Computed values

* TaTiCN (R3m, No. 160), at a pressure of 4 GPa: LDA V/N 9.9 Å³ per atom
* AlBN2 (Amm2): PBE+D3(BJ) V/N 10.4 Å³ per atom
* W6YP4Cl4 (P-1, No. 2), -1.6% axial strain in the [010] direction: PET-MAD-S 1.6 (machine-learned potential) V/N 18.9 Å³ per atom
* In3Ga2AlN6 (P3m1), +3% uniaxial strain along [11-20]: GFN1-xTB (tight binding) V/N 15.2 Å³ per atom
* InBiS2Te (Imm2, No. 44), at a pressure of 2 GPa: PET-OMAD-S (machine-learned potential) V/N 27.2 Å³ per atom
* CdZr (P4/nmm, No. 129): PBE V/N 22.2 Å³ per atom
* Ti2ZrPb3O9 (Cmm2, No. 35), +3.6% axial strain in the [010] direction: PBE V/N 14.1 Å³ per atom
* ZnMg3O4 (P4/mmm, No. 123), at a pressure of 2.5 GPa: MACE-MPA-0+D3(BJ) (machine-learned potential) V/N 9.4 Å³ per atom
* SnZnHf4 (C2/m, No. 12), (001) biaxial strain, ε = -3%: revPBE V/N 20.8 Å³ per atom
* chalcopyrite GaCuSe2 (I-42d, No. 122): PET-OMat-S (machine-learned potential) V/N 22.6 Å³ per atom; vs observed: volume = 21.76 Å³/atom (293 K, diffraction)
* scheelite ZrGeO4: PET-MAD-S 1.6 (machine-learned potential) V/N 10.5 Å³ per atom; vs observed: volume = 10.41 Å³/atom (diffraction)
* Sn3PbSe2Te2 (I4/mmm): PBE+SOC V/N 30.9 Å³ per atom